First-principles data

## rhombohedral TiBaO₃
rSCAN results
cell volume per atom: 13.1 Å^3/atom
observed: volume 12.85 Å³/atom (diffraction)

## ZrGe₂S₂O₄ [P1]
PBEsol results
cell volume per atom: 17.3 Å^3/atom

## In₂AsN [P4̄m2], (001) plane strained biaxially by -2%
PET-MAD-S 1.6 (machine-learned potential) results
cell volume per atom: 21.0 Å^3/atom

## PbGeSi₁₄ [P4̄2m]
AM05 results
cell volume per atom: 21.4 Å^3/atom

## tantalum molybdenum nitride (TaMo₂N₃) [P6̄m2]
PBE+SOC results
cell volume per atom: 10.3 Å^3/atom

## K2TaNbO6 [P4/mmm], +4.5% uniaxial strain along [100]
PET-OMat-S (machine-learned potential) results
cell volume per atom: 13.6 Å^3/atom

## indium gallium phosphide (InGa₂P₃) [R3]
revPBE results
cell volume per atom: 23.5 Å^3/atom

## Rb3ScCl6 [Fm-3m]
SCAN results
cell volume per atom: 33.5 Å^3/atom
observed: volume 30.52 Å³/atom (293 K, diffraction)

## Ti2SiGe [C2/m], +1% biaxial strain in the (001) plane
r²SCAN results
cell volume per atom: 15.5 Å^3/atom

## tantalum molybdenum chromium nitride (TaMo₂CrN₄) [P3m1], under 3 GPa
LDA results
remark: doubtful
cell volume per atom: 9.4 Å^3/atom

## Ca-La-Al compound CaLaAl₈ [Cmmm]
PET-OMat-S (machine-learned potential) results
cell volume per atom: 21.3 Å^3/atom

## Mn-Co-Ni compound MnCoNi [P3m1], (0001) plane strained biaxially by +3%
PBEsol results
cell volume per atom: 10.7 Å^3/atom